First-principles data

DFT-r2SCAN run on Se (space group P3121, no. 152) (remark: doubtful: it relaxed to a cell whose proportions differ from the given one's by over 8%) finished: second-order elastic constant C33 = 80.99 GPa, second-order elastic constant C44 = 14.30 GPa, Hill-averaged Poisson ratio = 0.270, polycrystalline longitudinal sound velocity = 2.337 km/s, vt (polycrystal) = 1.312 km/s, Debye temperature from elastic constants = 141.5 K; vs lab value: C33 = 83.6 GPa (at room temperature, on a single crystal), C44 = 14.9 GPa (hexagonal, single crystal, 300 K), Poisson's ratio = 0.27 (trigonal, isotropic value calculated from elastic data), longitudinal speed of sound = 3350 m/s (293 K), Debye temperature = 152 K (in the low-temperature limit); Se (amorphous): transverse speed of sound = 0.96 km/s (290 K)
DFT-r2SCAN run on intermetallic TiW4Ru5 (space group P4/mmm, no. 123), ε_biax = +0.8% in the (001) plane finished: a = 2.892 Å, length of lattice vector c = 17.75 Å, theoretical density = 14.41 g/cm3, mean NN distance = 2.692 Å, shortest center-to-vertex distance in the W coordination polyhedron = 2.730 Å, longest W bond length in the first coordination shell = 2.892 Å
PET-OMat-S (machine-learned potential) run on manganese iron selenide (MnFeSe2) (space group P-3m1, no. 164), -0.8% [0001] uniaxial strain finished: E_strain = 0.484 meV per atom, σ_uniaxial (tensile > 0) = -1.195 GPa
DFT-PBE run on R8 Ge (space group R-3) finished: mean density of states in a window of roughly ±0.2 eV centred on EF = 0.137 states/eV per atom, G_VRH = 38.81 GPa, VRH-averaged elastic modulus E = 94.39 GPa, energy relative to the P63/mmc phase = 130.8 meV per atom, Hill-averaged Poisson ratio = 0.216, Vickers hardness (empirical model) = 5.860 GPa; vs lab value: Ge (Fd-3m): shear modulus = 52 GPa (300 K, sqrt(C44(C11-C12)/2) from single-crystal constants), Young's modulus = 138 GPa, Poisson's ratio = 0.28, Knoop hardness = 7.65 GPa